Calculated properties

crystal  space group  theory  result  expt.
Mg2WMoO6  P1, #1  r2SCAN+U  electrons per atom (filled shells, W 5d) 3.2; band centre from the valence band top (filled shells, W 5d) -5.31 eV; electrons per atom (filled shells, Mo 4d) 4.1; band centre from the valence band top (filled shells, Mo 4d) -3.30 eV; electrons per atom (filled shells, O 2p) 5.1; band centre from the valence band top (filled shells, O 2p) -4.51 eV  -
Rb3TlOs2O8  P-3m1, #164  r2SCAN shifted to the HSE06 gap  refractive index at long wavelengths 1.97; electronic permittivity 3.87; refractive index at 589 nm 2.14; birefringence at long wavelengths 0.047; birefringence at 589 nm 0.037; onset of direct absorption at 1 per μm 2.36 eV  -
Y2Fe5B4  Fmmm, #69  r²SCAN  shear modulus 91.1 GPa; Young's modulus 230 GPa; Poisson ratio 0.26; density 6.35 g/cm³; hydrostatic bulk modulus 160 GPa; universal anisotropy index 0.48  -
CoPt4Zn  P4/mmm, #123  r²SCAN  states at Fermi level with spin-orbit coupling 0.61 per eV per atom; cohesive energy with spin-orbit coupling 4.71 eV/atom  -
ZnTa2N4  Fd-3m, #227  r²SCAN  bulk over shear modulus 1.74; longitudinal sound speed 6.38 km/s; transverse sound speed 3.64 km/s; mean sound speed 4.04 km/s; Debye temperature 527 K; minimum lattice thermal conductivity 1.5 W/(m K)  -
Ca2Ti7O16  R-3  r2SCAN shifted to the HSE06 gap  refractive index at 589 nm (across c) 2.38; refractive index at 589 nm (along c) 2.48  -
Sc5Mg2Ir2Pd  P4/mbm, #127  r²SCAN  mean Bader charge (Sc) 1.40 e; mean Bader charge (Mg) 0.70 e; mean Bader charge (Ir) -3.13 e; mean Bader charge (Pd) -2.16 e  -
lead selenate  I41/a, #88  r²SCAN  r2SCAN gap without the coupling 3.52 eV  PbSeO4 (P21/c): band gap 4.3 eV (powder, diffuse reflectance)